According to PBEsol, TiPdGe [P-62m, #189] has a volume of 15.2 Å³/atom. Experiment gives it a volume of 15.52 Å³/atom (293 K, diffraction).
At the MEAM (force field) level, Mn2Fe3Ni7 [Fmmm, #69] ((001)-plane biaxial strain: +0.5%) shows a volume of 11.5 Å³/atom.